Simulation summary

Within hybrid DFT (HSE06), SrSi₄O₉ (C2) is found to have a calculated bandgap of 6.6 eV. ZrLaSbO₆ (P312) was studied in PBEsol+SOC, where its calculated bandgap equals 3.2 eV. chalcopyrite cadmium germanium arsenide (-3.6% equibiaxial strain in (100)) was studied in MS2 (remark: doubtful: the gap is so narrow that the bands may be crossed or inverted), where its calculated direct gap Eg,dir equals 0.135 eV. In experiments on unstrained CdGeAs2 (I-42d), the band gap is 0.57 eV. C₃H₃BrO₂ (Cmc2₁) was studied in r2SCAN+rVV10 (remark: doubtful), where its electron effective mass equals 4.38 m_e. InBiSe₂Te (R-3m) was studied in PET-OMat-S+D3(BJ) (machine-learned potential), where its G_VRH equals 10.88 GPa, its modulus of elasticity (Hill average) equals 29.65 GPa, its elastic constant C11 equals 69.01 GPa, its elastic constant C12 equals 39.58 GPa, its elastic constant C13 equals 24.98 GPa and its elastic constant C33 equals 36.03 GPa. Zn₃CdS₃Se (P3m1) was studied in WC, where its bulk elastic modulus equals 68 GPa. Y4N2STe2 (C2/m) (+1.6% uniaxial strain along [001]) was studied in DFT-PBEsol, where its calculated direct gap Eg,dir equals 0.808 eV. Within rVV10, C₆H₄IN₃ (Fdd2) (remark: doubtful) is found to have an electron effective mass of 1.44 m_e. Within PET-OMat-S+D3(BJ) (machine-learned potential), Sr₂SeI₂ (P-3m1) is found to have an elastic constant C44 of 7.86 GPa and a Poisson's ratio (Hill) of 0.277. Within HSE03, W₂Zr₃ (I4/mmm) is found to have a mean density of states in a window of roughly ±0.2 eV centred on EF of 1.067 states/eV per atom. Within PET-OMat-S (machine-learned potential), Ni₆PtCo (P-6m2) is found to have a G_VRH of 78.41 GPa, a modulus of elasticity (Hill average) of 208.4 GPa, an elastic constant C11 of 330.5 GPa, an elastic constant C12 of 151.3 GPa, an elastic constant C13 of 129.0 GPa and an elastic constant C33 of 349.2 GPa. C₄H₉NO₄Se (Pc) was studied in HSE06+D3, where its calculated direct gap Eg,dir equals 5.369 eV.